DFT results

GaN3ScY [P3m1] by LAK => atomic volume 12.1 Å3/atom
HfN4W2Zr [I-4m2], on the lattice of HfZrTi2N4 by PBEsol => calculated energy gap 0.00 eV
face-centered cubic Pt, -1.5% biaxial strain in the (001) plane by PBEsol => atomic volume 14.9 Å3/atom [measured: unstrained Pt (Fm-3m): volume = 15.08 Å³/atom (diffraction)]
N3Na [R-3m], started as R-3m by HSEsol => calculated smallest direct gap 5.744 eV
Pt2Si [I4/mmm], +0.75% uniaxial strain along [100] by PBEsol => electronic density of states near the Fermi level (within about 0.2 eV) 0.253 states/eV per atom, mean Fermi speed 10.33 10⁵ m/s, free-carrier plasma energy averaged over all directions 7.238 eV, direction-averaged resistivity scaling figure of merit (ρ_0λ) 10.73 10⁻¹⁶ Ω m², E(ε) − E(0) 0.488 meV per atom, σ (uniaxial, tension positive) 1.318 GPa
rock-salt MgS [Fm-3m], at 5 GPa by revTPSS => m_e* 0.35 m0
body-centered cubic V by PBEsol => bulk resistivity at room temperature 25.4 uOhm cm [measured: resistivity = 19.6 μΩ cm (electrical conductivity)]
N2TaV [P-6m2] by SevenNet-l3i5 (machine-learned potential) => minimum optical phonon frequency ω_min at the Γ point (imaginary modes negative) 125.7 cm^-1
SrPd [Cmcm] by PET-OMAD-S (machine-learned potential) => atomic volume 26.2 Å3/atom
Ag2Sc [I4/mmm], on the lattice of ScCu2 by PBEsol => average nearest-neighbor distance ⟨d_NN⟩ 2.678 angstrom, average of the 10 shortest interatomic distances from the Ag site 2.692 angstrom
body-centered cubic Mo by PBE => atomic volume 15.8 Å3/atom [measured: volume = 15.57 Å³/atom (diffraction)]
C2SiZr [P3m1], +2.4% uniaxial strain along [11-20] by r2SCAN => E(ε) − E(0) 4.534 meV per atom, σ (uniaxial, tension positive) 4.459 GPa
AsNb [I41md], at 2.5 GPa by PET-OMAD-S (machine-learned potential) => atomic volume 16.9 Å3/atom [measured: AsNb (I41md) at ambient pressure: volume = 17.39 Å³/atom (diffraction)]
Hf2NbCN2 [P3m1] by PBEsol => resistivity–mean free path product in the basal plane 8.050 10⁻¹⁶ Ω m², ρ_0λ along c 11.94 10⁻¹⁶ Ω m², ν_VRH 0.233, aggregate compressional wave velocity V_P 6.644 km s⁻¹, transverse acoustic velocity v_T in polycrystalline form 3.919 km s⁻¹, θ_D^el 575.1 K
CN2TiV2 [P-6m2] by SevenNet-0 (machine-learned potential) => atomic volume 9.5 Å3/atom
HfTaVC2 [R3m] by PET-OMAD-S (machine-learned potential) => bulk modulus 206 GPa
berndtite (S2Sn) [P-3m1], at 6 GPa by HSE06@PBE => calculated smallest direct gap 2.370 eV [measured: S2Sn (CdI2 type, P-3m1) at ambient pressure: smallest direct gap = 2.88 eV (single crystal, forbidden direct transitions, optical absorption)]
BeCdZnTe3 [P3m1] by PBEsol => enthalpy of formation -0.32 eV atom⁻¹
half-Heusler InLiSi by AM05 => atomic volume 20.1 Å3/atom
sinoite (N2OSi2), +2% uniaxial strain along [010] by PBEsol (remark: without LO-TO splitting) => highest Γ-point phonon frequency 1064 cm^-1
InBPSb [P3m1] by LDA => minimum optical phonon frequency ω_min at the Γ point (imaginary modes negative) 58.26 cm^-1
B2 InPd by PBE => atomic volume 18.1 Å3/atom
CTiW [P3m1] by r2SCAN => atomic volume 12.5 Å3/atom
antifluorite Li2S [Fm-3m], at 15 GPa by PBE => bulk modulus 94 GPa [measured: Li2S (Fm-3m) at ambient pressure: bulk modulus = 52 GPa]
BGaPSb [P3m1] by LAK => harmonic mean of the directional hole effective masses 0.235 m0
Al3PAs2 [I-4m2] by PBEsol => bulk modulus 77 GPa
antifluorite Na2O by PBEsol => atomic volume 14.2 Å3/atom [measured: volume = 14.25 Å³/atom (diffraction)]
CLi [Immm] by TASK => calculated smallest direct gap 4.371 eV
Cu3TaTe4 [P-43m] by PBEsol => enthalpy of formation -0.22 eV atom⁻¹
MoNTi [I-4m2] by PET-OMAD-S (machine-learned potential) => bulk modulus 221 GPa
cubic InP [F-43m], +1.2% uniaxial strain along [111] by PBEsol => atomic volume 25.6 Å3/atom [measured: unstrained InP (F-43m): volume = 25.03 Å³/atom (diffraction)]
AuCu2In [P3m1] by PBEsol (remark: without LO-TO splitting) => highest Γ-point phonon frequency 225 cm^-1